Computed values

formula  space group  case  experimental value  method  result
orthorhombic Sr2CdSb2  Cmc2_1  uniaxial [001] strain of +1%, laterally clamped  -  revM11  calculated smallest direct gap 5.090 eV
cubic RbCs2As  Fm-3m  -  -  HSE06  calculated smallest direct gap 1.420 eV; hole mass (harmonic mean over directions) 0.928 m_e
trigonal BeZn2SeTe2  P3m1  -  -  HSE12s  calculated smallest direct gap 1.979 eV
Cd5S2Se2Te  R3m  -  -  HSE06  calculated smallest direct gap 0.757 eV
orthorhombic BeCd4Se3Te2  Imm2  -  -  DD-RSH-CAM  calculated smallest direct gap 1.704 eV
trigonal ScCu2GaO4  P-3m1  +1.5% biaxial strain parallel to (0001)  -  RS-DDH  calculated smallest direct gap 3.458 eV
monoclinic BaBi2O4  C2/m  -1.2% biaxial strain parallel to (100)  -  RS-DDH  calculated smallest direct gap 4.269 eV
monoclinic ZrO2  -  -  smallest direct gap 5.3 eV (monoclinic, electron energy loss spectroscopy)  AM05  calculated smallest direct gap 3.655 eV